cubic Mg₇In in Fm-3m | r²SCAN | a-axis length: 8.975 Å
tetragonal CaLaPd₅As₂ in P4/mmm | r²SCAN | a-axis length: 4.337 Å | c lattice constant: 8.842 Å
trigonal TaGe₂ (tantalum digermanide) in P3₂12, Li_Ge defect, 1 of 18 replaced | r²SCAN | a-axis length: 4.950 Å | c lattice constant: 6.768 Å | mean dopant–neighbour distance over the 10 closest atoms: 2.763 Å | per-atom volume change ΔV/V0: -0.428 %
1T-silicon ditelluride | r2SCAN+rVV10 | a-axis length: 3.783 Å | c lattice constant: 6.778 Å | ρ: 5.599 g/cc | average nearest-neighbor distance ⟨dNN⟩: 2.713 Å | average nearest-neighbor distance around Si (CN = 6): 2.713 Å; vs experimental value: SiTe2 (phase not stated): density = 4.39 g/cm³
monoclinic TaV₃Se₁₀ in Pm | HSE06+D3 (remark: doubtful: two programs disagree under rev-vdW-DF2) | a-axis length: 6.412 Å
rhombohedral PtCu₆ in R-3m, Ag_Pt defect, 1 of 4 replaced | r²SCAN | a-axis length: 4.092 Å | c lattice constant: 17.64 Å | mean dopant–neighbour distance over the 8 closest atoms: 2.555 Å | per-atom volume change ΔV/V0: 0.474 %
triclinic Cd₅HgTe₆ in P1, Bi_Te defect (site 3 of 3), 1 of 18 replaced | r²SCAN | a-axis length: 6.554 Å | unit cell dimension b: 8.027 Å | c lattice constant: 9.291 Å | mean dopant–neighbour distance over the 4 closest atoms: 2.830 Å | per-atom volume change ΔV/V0: 0.227 %
M'-yttrium tantalate, Na_Ta defect, doped with 25% sodium | HSE06 | a-axis length: 5.041 Å | unit cell dimension b: 5.564 Å | c lattice constant: 5.441 Å | mean dopant–neighbour distance over the 6 closest atoms: 2.252 Å | per-atom volume change ΔV/V0: 3.250 %
tetragonal Mo₄Al₃ in I4/mmm, Mn_Mo defect (next to 6 Al and 8 Mo), 1 of 20 replaced | r²SCAN | a-axis length: 3.211 Å | c lattice constant: 20.55 Å | mean dopant–neighbour distance over the 14 closest atoms: 2.846 Å | per-atom volume change ΔV/V0: -1.096 %
hexagonal BaNiO₃ (barium nickelate) in P6₃mc | PBEsol | a-axis length: 5.587 Å | c lattice constant: 4.792 Å | ρ: 6.256 g/cc | average nearest-neighbor distance ⟨dNN⟩: 2.054 Å | shortest nearest-neighbor distance: 1.866 Å; vs experimental value: a = 5.631, c = 4.808 Å (diffraction)
BaCo2Ge2 in I4/mmm | r²SCAN | a-axis length: 3.983 Å | c lattice constant: 12.34 Å; vs experimental value: a = 4.086, c = 11.779 Å (X-ray diffraction)
Ca2CoSi2O7 in P-421m, Y substituting for Ca, 1 in 8 | r²SCAN | a-axis length: 7.839 Å | c lattice constant: 4.977 Å | mean dopant–neighbour distance over the 8 closest atoms: 2.451 Å | per-atom volume change ΔV/V0: 0.064 %
hexagonal Sr₆SiSn₂ in P-62m | r²SCAN | a-axis length: 8.734 Å | c lattice constant: 5.010 Å | ρ: 3.970 g/cc | average nearest-neighbor distance ⟨dNN⟩: 3.420 Å | shortest nearest-neighbor distance: 3.316 Å
rhombohedral Sr₂Au₆Ga₃ in R-3c, Cd_Ga defect, 1 of 12 replaced | r²SCAN | a-axis length: 8.515 Å | c lattice constant: 21.96 Å | mean dopant–neighbour distance over the 8 closest atoms: 2.812 Å | per-atom volume change ΔV/V0: 0.999 %
MnPt5P in P4/mmm, Co substituting for Pt (11-fold site), 1 in 20 | r²SCAN | a-axis length: 3.907 Å | c lattice constant: 6.886 Å | mean dopant–neighbour distance over the 2 closest atoms: 2.380 Å | per-atom volume change ΔV/V0: -0.793 %
orthorhombic AuAg₂ in Fddd, Ga_Au defect, 1 of 8 replaced | r²SCAN | a-axis length: 5.811 Å | unit cell dimension b: 5.810 Å | c lattice constant: 24.57 Å | mean dopant–neighbour distance over the 12 closest atoms: 2.889 Å | per-atom volume change ΔV/V0: -0.473 %
trigonal Co₂Ga₃ in P-3m1, Hg_Ga defect (11-fold site), doped with 11.1% mercury | r²SCAN | a-axis length: 4.066 Å | c lattice constant: 4.964 Å | mean dopant–neighbour distance over the 11 closest atoms: 2.803 Å | per-atom volume change ΔV/V0: 6.390 %
rhombohedral Y₃O in R-3c | r²SCAN | a-axis length: 6.199 Å | c lattice constant: 16.83 Å
rhombohedral Al₄N₂PAs in R3m, Ga_Al defect (site 4 of 4), 1 of 16 replaced | r²SCAN | a-axis length: 3.496 Å | c lattice constant: 35.23 Å | mean dopant–neighbour distance over the 3 closest atoms: 2.171 Å | per-atom volume change ΔV/V0: 0.602 %
orthorhombic TiOBr (titanium oxybromide) in Pmmn, Cl_Br defect, 1 of 8 replaced | r2SCAN+D3(BJ) (remark: doubtful: the cells may differ in a second way, such as a distortion that only some of them made, so their differences needn't come from the stated change) | a-axis length: 3.325 Å | unit cell dimension b: 3.969 Å | c lattice constant: 8.050 Å | mean dopant–neighbour distance over the 2 closest atoms: 2.343 Å | per-atom volume change ΔV/V0: -1.392 %
cubic Ta₂Co₆B in Fm-3m | PBEsol | a-axis length: 7.329 Å | ρ: 12.25 g/cc | average nearest-neighbor distance ⟨dNN⟩: 2.060 Å | shortest nearest-neighbor distance: 1.908 Å
GaGeO3 in P-31m, Sn substituting for Ga, 16.7% Sn | r²SCAN | a-axis length: 5.039 Å | c lattice constant: 5.987 Å | mean dopant–neighbour distance over the 6 closest atoms: 2.068 Å | per-atom volume change ΔV/V0: 5.262 %
Cr3Si-type Mo₃Al, Re_Mo defect, 1 of 24 replaced | r²SCAN | a-axis length: 4.942 Å | mean dopant–neighbour distance over the 14 closest atoms: 2.867 Å | per-atom volume change ΔV/V0: -0.220 %
tetragonal CuAuSn in I4/mmm, In_Au defect, 1 of 10 replaced | r²SCAN | a-axis length: 4.166 Å | c lattice constant: 12.71 Å | mean dopant–neighbour distance over the 9 closest atoms: 2.882 Å | per-atom volume change ΔV/V0: 1.608 %
monoclinic LaRuPbSi in P2₁/m | r²SCAN | a-axis length: 4.562 Å | unit cell dimension b: 4.411 Å | c lattice constant: 9.101 Å | ρ: 8.790 g/cc | average nearest-neighbor distance ⟨dNN⟩: 2.642 Å | average nearest-neighbor distance around La (CN = 14): 3.390 Å
orthorhombic FeSi₂ (iron disilicide) in Cmce, Cr_Fe defect (site 2 of 2), 1 of 8 replaced | r²SCAN | a-axis length: 9.801 Å | unit cell dimension b: 7.753 Å | c lattice constant: 7.795 Å | mean dopant–neighbour distance over the 8 closest atoms: 2.415 Å | per-atom volume change ΔV/V0: 1.010 %
LiNbO3-type zinc metastannate in R3c, Sc_Zn defect, 1 of 8 replaced | r²SCAN | a-axis length: 5.314 Å | c lattice constant: 14.15 Å | mean dopant–neighbour distance over the 3 closest atoms: 2.045 Å | per-atom volume change ΔV/V0: 2.098 %
ilmenite-type zinc metagermanate, Fe_Zn defect, 1 of 8 replaced | r²SCAN | a-axis length: 4.970 Å | c lattice constant: 13.88 Å | mean dopant–neighbour distance over the 3 closest atoms: 2.032 Å | per-atom volume change ΔV/V0: 0.385 %
hexagonal Ag₂PdSn in P-6m2, Li_Pd defect, 1 of 9 replaced | r²SCAN | a-axis length: 3.053 Å | c lattice constant: 9.319 Å | mean dopant–neighbour distance over the 12 closest atoms: 2.925 Å | per-atom volume change ΔV/V0: 0.123 %
orthorhombic YZn₂Ge₂ in Cmcm | r²SCAN | a-axis length: 3.982 Å | unit cell dimension b: 23.20 Å | c lattice constant: 3.975 Å | ρ: 6.600 g/cc | average nearest-neighbor distance ⟨dNN⟩: 2.708 Å | shortest nearest-neighbor distance: 2.580 Å
Ta3MoS6Se2 in Imm2 | r2SCAN+D3(BJ) | a-axis length: 3.321 Å | unit cell dimension b: 24.54 Å | c lattice constant: 5.753 Å
HfSn4SSe9, As substituting for Se (site 2 of 9) in a sheet, 1 in 18 | r²SCAN | a-axis length: 3.783 Å | unit cell dimension b: 16.70 Å | thickness t measured between outermost atomic centres: 3.327 Å | mean dopant–neighbour distance over the 3 closest atoms: 2.716 Å | relative change in area per atom: -0.351 %